| Formula | Space group | Case | Theory | Calculated band gap [eV] | experiment |
|---|---|---|---|---|---|
| Al₅InAs₃P₃ | P1 | - | PBE0@PBE | 2.8 | - |
| Ba₂ScTaO₆ (barium scandium tantalum oxide) | Amm2 | - | SCAN | 1.9 | Ba2ScTaO6 (Fm-3m): band gap 4.66 eV (powder, diffuse reflectance) |
| BaCaSn₂O₆ (barium calcium tin oxide) | P4/mmm | - | revTPSS | 1.5 | - |
| Ca3AsBi | Pm-3m | - | HSEsol | 0.4 | - |
| LiSbO₂ | P3m1 | - | PBE+rVV10L | 1.3 | - |
| B-Nb₂O₅ | C2/c | - | HSE06@PBE | 4.6 | Nb2O5 (U3O8 type): band gap 3.3 eV |
| Cr₃Hf₂ZrN₆ (chromium hafnium zirconium nitride) | Amm2 | at a pressure of 4 GPa | GGA-PBEsol | 0.0 | - |
| cubic perovskite CsCaBr3 | Pm-3m | - | LDA | 4.1 | - |
| Cd₂SeTe | R3m | -3.6% (0001) biaxial strain | LDA | 0.0 | - |
| intermetallic HfZn | Pm3̄m | - | HSE | 0.0 | - |
| cubic SrTiO3 | Pm-3m | - | HSE | 3.3 | band gap 3.2 eV (powder, photoelectrochemical photocurrent spectrum) |
| Sc₂GeSiO₇ | Cm | in the Y₂GeSiO₇ lattice | LDA | 3.6 | - |
| InAl2N3 | Cmc21 | - | PBE0@PBE | 4.1 | - |
| double perovskite Cs₂InSbBr₆ | - | -3% (111) biaxial strain | GGA-PBE | 0.5 | - |
| Tl₃VSe₄ (thallium vanadium selenide) | I4̄3m | - | GW (G₀W₀@PBE) | 2.4 | - |
| Zr₃Ge₃N₈ | Imm2 | +2% strain applied along the [001] axis | HSE06@PBE | 1.8 | - |